DFT results

Task: estimate the DFT-PBE result for NiFe in Pm3̄m.
Answer: magnetization M 1.77 μB per atom
In the lab, Fe0.5Ni0.5 (alloy, Fm-3m) shows a saturation moment per atom of 1.69 μB (experimental value quoted from Swartzendruber et al.).

Task: estimate the DFT-PBEsol result for Fe₂CoPt in Cmcm (under +3% shear between [010] and [100]).
Answer: magnetization M 1.85 μB per atom

Task: estimate the DFT-r2SCAN result for Li₂MnN₂ in P3̄m1.
Answer: magnetization M 0.60 μB per atom

Q: What does DFT-PBEsol give for NaCl-type GdN (under biaxial strain of -3% in the (001) plane)?
A: The magnetization M is 3.50 μB per atom.
In experiments on unstrained GdN (Fm-3m), the saturation moment per atom is 3.5 μB.

Q: What does WC give for CrF₃ in R3̄c?
A: The magnetization M is 0.75 μB per atom.

Q: What does rev-vdW-DF2 give for TiCrB in P-62m (on the lattice of TiCrP)?
A: The magnetization M is 0.36 μB per atom.

Task: estimate the DFT-PBEsol result for FePO4 in Cmcm.
Answer: magnetization M 0.80 μB per atom

Task: estimate the vdW-DF-C09 result for D03 Mn₃Ga (using the Ru₃Ga cell parameters).
Answer: magnetization M 1.56 μB per atom
Measurements on Mn3Ga (cubic D0_3, Fm-3m) find a saturation moment per atom of 0.133 μB (film, 300 K, on V-buffered MgO, possible atomic disorder).

Q: What does PBE+D3(BJ) give for CuHgCl₄ in P4̄m2 (remark: doubtful)?
A: The magnetization M is 0.17 μB per atom.

Q: What does DFT-PBEsol give for Fe4CoNi3 in I4/mmm?
A: The magnetization M is 1.64 μB per atom.

Q: What does vdW-DF2 give for BaSrCr2O6 in Fm-3m?
A: The magnetization M is 0.00 μB per atom.

Task: estimate the WC result for MnFe₃Pt₄ in I4/mmm (using the MnFe₃Ni₄ cell parameters).
Answer: magnetization M 1.36 μB per atom